Simulation summary

Compound	Space group	Case	Theory	Cell volume per atom [Å³/atom]	expt.
MgCd2Zn2O5	P1	-3% biaxial strain in the (001) plane	SevenNet-0 (machine-learned potential)	13.8	-
trigonal Pt2Al3	P-3m1, no. 164	-	SevenNet-0 (machine-learned potential)	16.3	-
zincblende InSb	F-43m, no. 216	+0.8% biaxial strain in the (110) plane	HSE06	35.4	unstrained InSb (F-43m): volume = 34.12 Å³/atom (diffraction)
trigonal Ag4CuIn3	P3m1, no. 156	+1.6% biaxial strain in the (11-20) plane	r2SCAN	19.3	-
tetragonal MnAl	P4/mmm, no. 123	spins parallel	LDA	12.3	-
TiNi2Al	Fm-3m	+1.6% biaxial strain in the (001) plane	MEAM (force field)	12.3	-
Ir2RhCu21	P2/m	-	PET-OMat-S (machine-learned potential)	12.2	-
cubic Zn4STe3	P-43m, no. 215	-	PBEsol	25.6	-
TiMnIrGe	F-43m	-	HSE06	13.2	-
tetragonal TaIr3	I4/mmm, no. 139	-	MACE-MPA-0 (machine-learned potential)	15.1	TaIr3 (Pm-3m): volume = 14.70 Å³/atom (diffraction)
triclinic Cs4Tl4Te4SeS	P-1, no. 2	-1.5% biaxial strain in the (001) plane	GAM	46.9	-
3R-NbS2	-	+3% uniaxial strain along [11-20]	r2SCAN+D3(BJ)	19.6	-
orthorhombic PdPt7Sn	Imm2, no. 44	-	r2SCAN	15.7	-
MoFe8	I4/mmm	-	PBEsol	10.7	-
C5H5FBrN	P21/m	-	r2SCAN+D3(BJ)	12.1	-
Cu5Zn2Al	I4/mmm	-	r2SCAN	12.3	-